Computed values

We ran PBE on PtPd5Ge2Si in Pm, monoclinic (-2% uniaxial strain along [100]) and found that its a-axis length is 6.508 Å, its b-axis lattice constant is 3.594 Å, its lattice parameter c is 6.660 Å, its ρ is 10.93 g/cm³, its average nearest-neighbor distance is 2.492 Å and its shortest bond length from Si to its first coordination sphere is 2.448 Å. We ran LDA on AlInO3 in R3c, rhombohedral (-1.5% uniaxial strain along [11-20]) and found that its a-axis length is 5.103 Å, its lattice parameter c is 13.24 Å, its ρ is 6.400 g/cm³, its average nearest-neighbor distance is 1.907 Å, its shortest bond length from O to its first coordination sphere is 1.858 Å and its longest O–X distance (X = first-shell neighbor) is 2.275 Å. When HgCr2Al2O7 in C2/c, monoclinic is calculated with PBE+U, the a-axis length is 13.66 Å, the b-axis lattice constant is 9.203 Å, the lattice parameter c is 5.495 Å and the ∠(a, c) of the conventional cell is 104.7 °. When TaW7 in P2/m, monoclinic is calculated with PBEsol, the a-axis length is 2.743 Å, the b-axis lattice constant is 8.954 Å, the lattice parameter c is 5.248 Å, the ρ is 19.21 g/cm³, the average nearest-neighbor distance is 2.726 Å and the ∠(a, c) of the conventional cell is 100.1 °. When tetragonal SrBi2Ta2O9 (-3% biaxial strain in the (001) plane) is calculated with r2SCAN, the a-axis length is 3.793 Å, the lattice parameter c is 25.51 Å, the ρ is 9.150 g/cm³, the average nearest-neighbor distance is 2.093 Å, the shortest bond length from O to its first coordination sphere is 1.899 Å and the longest O–X distance (X = first-shell neighbor) is 2.287 Å. As measured, unstrained SrBi2Ta2O9 (orthorhombic layered perovskite, Cmc21) has a density of 8.785 g/cm³ (theoretical density from lattice constants). As measured, unstrained SrBi2Ta2O9 (I4/mmm) has a = 3.927, c = 25.142 Å (diffraction). We ran PBE on inverse trirutile Cr2TeO6 (-0.75% biaxial strain in the (001) plane) (remark: not the ground state) and found that its a-axis length is 4.561 Å, its lattice parameter c is 9.194 Å, its ρ is 5.689 g/cm³, its average nearest-neighbor distance is 1.969 Å, its shortest bond length from Te to its first coordination sphere is 1.965 Å and its longest Te–X distance (X = first-shell neighbor) is 1.969 Å. As measured, unstrained Cr2TeO6 (trirutile, P42/mnm) has a = 4.546, c = 9.014 Å. When HfGeSiN4 in Cm (+1.2% biaxial strain in the (001) plane) is calculated with PBE, the a-axis length is 10.13 Å, the b-axis lattice constant is 6.166 Å, the lattice parameter c is 6.201 Å, the ρ is 6.887 g/cm³, the average nearest-neighbor distance is 1.859 Å and the shortest bond length from Hf to its first coordination sphere is 2.037 Å. We ran PBE on Sr2AgInO4 in P4/mmm and found that its a-axis length is 4.098 Å, its lattice parameter c is 8.620 Å, its ρ is 5.298 g/cm³ and its average nearest-neighbor distance is 2.212 Å.